Simulation summary

Crystal & Symmetry & System & Functional & Volume [Å³/atom] & measured \\
\hline
face-centered cubic ruthenium & - & - & PBE & 13.8 & Ru (P63/mmc): volume 13.57 Å³/atom (diffraction) \\
B2 nickel monoaluminide & Pm-3m & (111) in-plane biaxial strain of +1.6% & LDA & 11.7 & unstrained NiAl (Pm-3m): volume 11.96 Å³/atom (diffraction) \\
GeN8Si4Sn & Pm & uniaxial [100] strain of +1.2% & PET-OMAD-S (machine-learned potential) & 11.7 & - \\
Cu2NbZr & Amm2 & - & r2SCAN & 16.1 & - \\
vysotskite (palladium sulfide) & P42/m & - & RPBE & 18.3 & volume 17.08 Å³/atom (diffraction) \\
AlNb3PtW3 & R3 & - & revPBE & 16.7 & - \\
alpha-quartz germanium dioxide & - & - & rigid-ion Morse (force field) & 16.6 & volume 13.53 Å³/atom (diffraction) \\
MoS2Se2Ta & P-6m2 & - & PBE+D3(BJ) & 19.2 & - \\
ClCsFH & Ima2 & - & PBEsol & 24.1 & - \\
Pt10Sn3Zn3 & Amm2 & - & PBEsol & 15.7 & - \\
Pt2Ru2GeSi3 & Pm & - & WC & 14.5 & - \\
Sr2HfTiO6 & I4/m & - & PBE & 13.1 & - \\